CoKF3 (P4/mmm) was studied in r2SCAN (remark: doubtful: the cells may be in different spin or electronic states, so their differences needn't come from the stated change), where its largest on-site spin moment equals 2.679 Bohr magnetons. As measured, it has an ordered moment of 3.33 μB (powder, for Co, neutron diffraction). Within PBE+U, ReFeCaO6 (Pc) is found to have a largest on-site spin moment of 4.300 Bohr magnetons. Within PBE+U, CoRb2CsF6 (P-1) is found to have a largest on-site spin moment of 3.270 Bohr magnetons. Within PBE, CoVNb (Amm2) is found to have a largest on-site spin moment of 0.000 Bohr magnetons. VZrHf2O8 (Pmm2) was studied in rSCAN, where its largest on-site spin moment equals 1.117 Bohr magnetons. Within HSE06, AlTi2LaO6 (Pmn2_1) is found to have a largest on-site spin moment of 0.840 Bohr magnetons. Within RPBE+D3, Zn5Ce (P6/mmm) (biaxially strained by +1.2% in the (11-20) plane) is found to have a largest on-site spin moment of 0.697 Bohr magnetons. Within r2SCAN, VRhSr4O8 (P4/mmm) is found to have a largest on-site spin moment of 0.000 Bohr magnetons. VK3Si2O7 (Cmcm) was studied in r2SCAN, where its largest on-site spin moment equals 1.900 Bohr magnetons. Within WC+U, NiMgO2 (C2/m) is found to have a largest on-site spin moment of 1.798 Bohr magnetons. FeCoPtNi (Pmmm) (-0.5% uniaxial strain along [010]) was studied in PBEsol, where its largest on-site spin moment equals 2.844 Bohr magnetons, its E_strain equals 0.187 meV atom⁻¹ and its uniaxial stress (tension positive) equals -0.880 GPa. Within LDA, BaEuTi2O6 (I-42m) is found to have a largest on-site spin moment of 6.494 Bohr magnetons. V4Ni4SnSi3 (P-43m) (-2.4% uniaxial strain along [111], other dimensions held) was studied in PBE, where its largest on-site spin moment equals 1.162 Bohr magnetons, its E_strain equals 7.107 meV atom⁻¹ and its uniaxial stress (tension positive) equals -6.508 GPa. Within PBE+U, Eu3SrTa4O14 (Immm) is found to have a largest on-site spin moment of 6.730 Bohr magnetons. Within PBE+U, Fe2AgF7 (C2/c) is found to have a largest on-site spin moment of 4.400 Bohr magnetons. Within PBE+U, VPtBa3O6 (R-3c) is found to have a largest on-site spin moment of 2.580 Bohr magnetons. Within PBE+U, FeMnNaF6 (P321) is found to have a largest on-site spin moment of 4.670 Bohr magnetons. Experimentally, it has an ordered moment of 4.7 μB (for Mn, 2 K, neutron powder diffraction). Fe4TeSeO12 (Cmmm) was studied in HSEsol, where its largest on-site spin moment equals 0.889 Bohr magnetons. Within r2SCAN, VRb2O3F (Pnma) is found to have a largest on-site spin moment of 0.000 Bohr magnetons. Within PBE+U, Cu12Eu2P7 (P-3) is found to have a largest on-site spin moment of 6.670 Bohr magnetons. Within PBEsol, CoK2I4 (P2_1/m) (biaxially strained by -0.8% in the (001) plane) is found to have a largest on-site spin moment of 2.220 Bohr magnetons, an E_strain of 0.240 meV atom⁻¹ and a mean in-plane stress σ∥ (positive = tensile) of -0.099 GPa. Within r2SCAN, NbTiVO6 (Cm) is found to have a largest on-site spin moment of 1.731 Bohr magnetons. In2MoKF6 (Fm-3m) was studied in r2SCAN, where its largest on-site spin moment equals 2.560 Bohr magnetons. Within PBE, MnLi2F6 (P-31c) (+4.5% axial strain along [0001] at fixed cross-section) is found to have a largest on-site spin moment of 2.722 Bohr magnetons, an E_strain of 2.521 meV atom⁻¹ and a uniaxial stress (tension positive) of 2.405 GPa.